Simulation summary

[r2SCAN] tetragonal PuHgBi₂ (P4/nmm): calculated VBM–CBM gap = 0.00 eV
[HSE06] orthorhombic BiSbS₃ (Pnma): calculated VBM–CBM gap = 1.85 eV
[HSE06] cubic Ba₂LaPaO₆ (Fm-3m): calculated VBM–CBM gap = 5.02 eV
[r2SCAN+U+rVV10] monoclinic Ca₃CoMnO₆ (C2/c): calculated VBM–CBM gap = 2.53 eV [lab value: Ca3CoMnO6 (R-3c): band gap 1.73 eV (film, UV-visible absorption)]
[PBE0] trigonal Ca₂MgO₃ (P-3m1): calculated VBM–CBM gap = 6.48 eV
[HSE06] orthorhombic K₂ZnAlF₇ (Imma): calculated VBM–CBM gap = 7.72 eV
[HSE06] rhombohedral PbBi₆Te₁₀ (R-3m): calculated VBM–CBM gap = 0.84 eV
[G0W0 with spin-orbit coupling] monoclinic BaRh₂Si₉ (C2/c): calculated VBM–CBM gap = 0.36 eV
[HSE06] triclinic La₁₅YSi₂₄O₇₂ (P1): calculated VBM–CBM gap = 6.12 eV
[PBE0] tetragonal Cr₈Hf₇MoF₄₈ (I4/mmm): calculated VBM–CBM gap = 2.20 eV
[HSE06] monoclinic Ni₂Ge₃O₈ (C2/m): calculated VBM–CBM gap = 4.24 eV
[r2SCAN+rVV10] orthorhombic Lu₃Si₄ (Cmcm): calculated VBM–CBM gap = 0.00 eV
[r2SCANh] LaBi3Ni4O12 (P1): calculated VBM–CBM gap = 1.56 eV
[G0W0 with spin-orbit coupling] PbIn2S4 (Pnma): calculated VBM–CBM gap = 2.17 eV
[HSE06] tetragonal La₅AuTe₄ (I4/m): calculated VBM–CBM gap = 0.00 eV
[r2SCAN+rVV10] Heusler LiIrGa₂: calculated VBM–CBM gap = 0.00 eV [lab value: band gap 0 eV (a metal, no gap)]
[r2SCAN+rVV10] monoclinic BeP₂ (C2/c): calculated VBM–CBM gap = 1.03 eV
[HSE06] Mg2GeSiN4 (Pc): calculated VBM–CBM gap = 4.91 eV
[r2SCANh] monoclinic Zn₈NiTa₁₅N₃₂ (C2): calculated VBM–CBM gap = 0.00 eV
[HSE06] orthorhombic KNaSe (Pnma): calculated VBM–CBM gap = 3.11 eV
[an optimally tuned hybrid with spin-orbit coupling] monoclinic SiSe₂ (P2₁/c): calculated VBM–CBM gap = 3.86 eV [lab value: SiSe2 (phase not stated): band gap 2.4 eV]
[HSE06] Pr3AsBr3 (I4132) (remark: 4f levels left out): calculated VBM–CBM gap = 0.00 eV
[HSE06] tetragonal LiCuO (I4/mmm): calculated VBM–CBM gap = 2.29 eV
[HSE06] white P (P-1): calculated VBM–CBM gap = 3.77 eV [lab value: band gap 1.9 eV (fibrous red phosphorus)]
[PBEsol] tetragonal HfCuGe (I4/mmm): calculated VBM–CBM gap = 0.00 eV
[r2SCAN+D4] Td-WTe₂, spin-paired calculation: calculated VBM–CBM gap = 0.00 eV [lab value: WTe2 (1T' monolayer, Pmn21): band gap 0.06 eV (monolayer, film, doped, ARPES)]
[r2SCAN+U] tetragonal ZrVO₄ (I4₁/a): calculated VBM–CBM gap = 0.64 eV
[r2SCAN] orthorhombic YPdSn (Pnma): calculated VBM–CBM gap = 0.00 eV
[HSE06+D3] KLiTe (P4/nmm): calculated VBM–CBM gap = 3.67 eV
[HSE06] tetragonal ordered Mg₀.₂Cd₀.₈S (I-4): calculated VBM–CBM gap = 2.55 eV
[GW (G0W0 from r2SCAN)] monoclinic Ca₄SiN₄ (P2₁/c): calculated VBM–CBM gap = 2.76 eV
[HSE06] monoclinic Cu₂GeTeS₂ (Cc): calculated VBM–CBM gap = 0.51 eV